Computed values

## monoclinic tungsten(VI) oxide in P2_1/c
HSE06+D3 results
V/N: 13.1 Å3/atom
experimental value: volume 13.24 Å³/atom (diffraction)

## A15 V3Ge in Pm-3n
optB86b-vdW results
V/N: 13.2 Å3/atom
experimental value: volume 13.65 Å³/atom (diffraction)

## 3R-zirconium dichloride in R3m
PBE+D3 results
V/N: 21.1 Å3/atom
experimental value: volume 21.33 Å³/atom (diffraction)

## Ni3 Sn4 in C2/m
optB86b-vdW results
V/N: 17.9 Å3/atom
experimental value: volume 17.86 Å³/atom (diffraction)

## wurtzite zinc sulphide in P6_3mc
PBE0 results
V/N: 19.9 Å3/atom
experimental value: volume 19.81 Å³/atom (diffraction)

## rock-salt TmAs in Fm-3m
HSE06+D3 results
V/N: 22.3 Å3/atom
experimental value: volume 23.28 Å³/atom (diffraction)

## L12 ZrRh3 in Pm-3m
PBEsol results
V/N: 14.9 Å3/atom
experimental value: volume 15.14 Å³/atom (diffraction)

## Heusler Ru2MnGa
optB88-vdW results
V/N: 13.4 Å3/atom

## ottemannite Sn2S3 in Pnma
vdW-DF3-opt2 results
V/N: 23.4 Å3/atom
experimental value: volume 23.34 Å³/atom (diffraction)

## CaZn2N2 in P-3m1
RPBE results
V/N: 13.0 Å3/atom

## Bi2 Ca1 in Cmcm
optB88-vdW results
V/N: 31.1 Å3/atom
experimental value: volume 30.82 Å³/atom (diffraction)

## rhombohedral bismuth(III) selenide
r²SCAN results
V/N: 30.3 Å3/atom
experimental value: volume 28.38 Å³/atom (diffraction)

## scandium chloride in R-3
PBE+D3 results
V/N: 25.8 Å3/atom
experimental value: volume 26.11 Å³/atom (293 K, diffraction)

## L21 Pd2HfAl
MACE-MPA-0 (a learned potential that was trained on PBE), at its own relaxed structure and not DFT's results
V/N: 16.6 Å3/atom

## hcp technetium in P6_3/mmc
optB88-vdW results
V/N: 14.5 Å3/atom
experimental value: volume 14.30 Å³/atom (diffraction)

## niobium pentafluoride in C2/m
optB88-vdW results
V/N: 14.1 Å3/atom
experimental value: volume 14.72 Å³/atom (diffraction)

## awaruite (FeNi3)
LAK results
V/N: 11.6 Å3/atom
experimental value: volume 11.14 Å³/atom (diffraction)

## rhombohedral titanium trifluoride
B3LYP results
V/N: 15.6 Å3/atom
experimental value: volume 14.53 Å³/atom (diffraction)

## A-type praseodymium(III) oxide
HSEsol results
V/N: 15.5 Å3/atom
experimental value: Pr2O3 (P321): volume 15.40 Å³/atom (diffraction)

## L12 NbRh3
PBEsol results
V/N: 14.2 Å3/atom
experimental value: volume 14.34 Å³/atom (diffraction)

## Ce1 Cl1 Mo1 O4 in Pc
vdW-DF-cx results
V/N: 15.1 Å3/atom
experimental value: volume 15.71 Å³/atom (297 K, diffraction)

## titanium tetrabromide in Pa-3
PBEsol results
V/N: 37.0 Å3/atom
experimental value: volume 35.67 Å³/atom (diffraction)

## zinc aluminate spinel in Fd-3m
r2SCAN, at 300 K with vibrations results
V/N: 9.5 Å3/atom
experimental value: volume 9.46 Å³/atom (diffraction)

## gallium tribromide in P2_1/c
PET-MAD (a learned potential that was trained on r2SCAN), at its own relaxed structure and not DFT's results
V/N: 34.5 Å3/atom
experimental value: volume 32.76 Å³/atom (diffraction)

## cubic mercury telluride in F-43m
r2SCAN-L results
V/N: 36.3 Å3/atom
experimental value: volume 33.85 Å³/atom (diffraction)

## K2 Pd1 Se10 in Pbam
RPBE results
remark: it relaxed far from the starting structure
V/N: 40.3 Å3/atom

## Cs3 Cu2 I5 in Pnma
r2SCANh results
V/N: 43.6 Å3/atom
experimental value: volume 42.61 Å³/atom (diffraction)

## CsHoZnTe3 in Cmcm
r2SCAN+rVV10 results
V/N: 35.2 Å3/atom
experimental value: volume 35.31 Å³/atom (153 K, diffraction)

## layered perovskite strontium pyroniobate in Cmc2_1
r2SCAN+D3 results
V/N: 13.7 Å3/atom
experimental value: volume 13.58 Å³/atom (diffraction)

## lead germanate in P3
rev-vdW-DF2 results
V/N: 17.3 Å3/atom
experimental value: volume 16.76 Å³/atom (diffraction)

## eulytite (bismuth orthosilicate)
PBE results
V/N: 15.0 Å3/atom
experimental value: volume 14.28 Å³/atom (diffraction)

## B2 YIr in Pm-3m
PET-OMATPES (a learned potential that was trained on r2SCAN), at its own relaxed structure and not DFT's results
V/N: 20.0 Å3/atom
experimental value: volume 19.65 Å³/atom (diffraction)